rhombohedral AgCoO$_2$ [R$\bar{3}$m, #166] was studied in PBEsol (remark: without LO-TO splitting), where its highest Γ-point phonon frequency equals 625 cm⁻¹.
Within LDA, cubic TaCoW$_2$ [F$\bar{4}$3m, #216] (+3% (001) biaxial strain) (remark: not the ground state) is found to have a total magnetic moment per atom of 0.31 μ_B/atom.
Within PBE+D3(BJ), monoclinic TaPt$_3$S$_6$Se$_2$ [P2/m, #10] (+2% (100) biaxial strain) (remark: doubtful: the average over energy may be far from the value at the Fermi level itself, and can even change the other way) is found to have a near-Fermi-level density of states (DOS, window half-width ≈ 0.4 eV) of 0.344 states/eV per atom.
rhombohedral Bi$_3$GaO$_6$ [R3, #146] was studied in r2SCAN, where its electron effective mass equals 1.28 mₑ.
Within PET-OMat-S (machine-learned potential), tetragonal Ba$_3$ZrTi$_2$O$_9$ [P4mm, #99] (uniaxial strain ∥ [100]: -1.2%) is found to have a strain energy per atom of 1.143 meV per atom and an applied uniaxial stress (σ > 0 for tension) of -2.105 GPa.
Within RPBE, monoclinic In$_2$GaAlSe$_6$ [Cm, #8] (remark: doubtful: it includes the strain energy of another functional's geometry) is found to have a formation energy from the elements of -0.47 eV/atom.
B1 RbCl was studied in HSE06@PBE, where its calculated E$_{gap}$ equals 6.24 eV. As measured, RbCl (Fm-3m) has a band gap of 8.2 eV (rocksalt, 80 K, direct, Γ15(3/2)-Γ1 interband threshold, optical absorption).
tetragonal TaNbS$_2$F$_4$ [P4/mmm, #123] (-3% [100] uniaxial strain, lateral dimensions fixed) was studied in PBE, where its near-Fermi-level density of states (DOS, window half-width ≈ 0.2 eV) equals 0.409 states/eV per atom.
orthorhombic Zn$_7$S$_6$Se [Imm2, #44] (under biaxial strain of -1.5% in the (001) plane, other dimensions fixed) was studied in PBEsol, where its electron effective mass equals 0.16 mₑ.
tetragonal FeO [I$\bar{4}$m2, #119] (under 4.5 GPa) was studied in LDA (remark: doubtful), where its ΔV/V$_0$ equals -4.194 %.
A two-dimensional (2D) nanosheet of MoO$_2$ was studied in PBE0@PBE, where its VBM depth below vacuum equals 7.32 eV.
Within PBEsol, α-Zr$_2$N$_2$S (-1.2% (11$\bar{2}$0) biaxial strain) is found to have a unit cell dimension a of 3.572 Å, a cell parameter along the c axis of 6.294 Å, a density of 5.726 g/cc, a mean distance to the closest neighbouring atom of 2.241 Å, a minimum first-shell distance around N of 2.112 Å and a longest N–neighbour distance in the first coordination sphere of 2.153 Å. Experimentally, unstrained Zr2N2S (P-3m1) has a = 3.605, c = 6.421 Å (powder, diffraction).
Within PBEsol+SOC, hexagonal TiWN$_2$ [P$\bar{6}$m2, #187] (remark: doubtful: the average over energy may be far from the value at the Fermi level itself, and can even change the other way) is found to have a near-Fermi-level density of states (DOS, window half-width ≈ 0.2 eV) of 0.474 states/eV per atom.
orthorhombic Ti$_3$VSi$_2$Ge$_2$ [Pmmm, #47] (+0.8% (001) biaxial strain) was studied in r2SCAN, where its V/N equals 14.9 Å³ per atom.
Within MACE-MPA-0 (machine-learned potential), tetragonal CoNi$_4$Si$_{10}$ [I4/m, #87] is found to have a V/N of 13.3 Å³ per atom.
Within PBE+D3(BJ), monoclinic Cs$_3$BrI$_2$ [C2/m, #12] (remark: without LO-TO splitting) is found to have a highest Γ-point phonon frequency of 74 cm⁻¹.
orthorhombic GeSi$_2$O$_6$ [C222, #21] (uniaxial strain ∥ [010]: +3%) was studied in HSE06@PBE, where its calculated E$_{gap}$ equals 6.30 eV.
Within WC, tetragonal Fe$_6$CoNi$_5$ [P4/mmm, #123] (+3% (001) biaxial strain) is found to have a spin polarization near the Fermi level of -51.21 % and a max. atomic spin moment m$_s$ of 2.631 μ_B.
monoclinic AuSbS$_2$ [C2/m, #12] (under 0.5 GPa) was studied in PBE+D3, where its N(E$_F$) equals 0.226 states/eV per atom and its avg. Fermi velocity v$_F$ equals 8.431 10⁵ m/s.
Within PBE, spinel NiCo$_2$S$_4$ (uniaxial strain ∥ [001]: +1.5%) is found to have a near-Fermi-level density of states (DOS, window half-width ≈ 0.4 eV) of 0.543 states/eV per atom.
Within r2SCAN, a two-dimensional (2D) nanosheet of Sc$_6$SSe$_4$Te$_4$ is found to have a direction-averaged hole mass m$_h$ (harmonic mean) of 0.319 mₑ.
monoclinic Lu$_2$TaNbO$_8$ [P2, #3] (+1.2% (010) biaxial strain) was studied in PBE, where its V/N equals 12.3 Å³ per atom.
Within PBEsol, monoclinic Ti$_5$Mo$_2$C$_3$N$_4$ [Cm, #8] (-3% (001) biaxial strain) is found to have a calculated E$_{gap}$ of 0.00 eV.
Within LDA, paraelectric LiNbO$_3$ [R$\bar{3}$c, #167] (under 3 GPa) is found to have a calculated E$_g$^dir of 2.646 eV. Experimentally, LiNbO3 (R3c) at ambient pressure has a smallest direct gap of 4.0 eV (single crystal, 298 K, direct transition).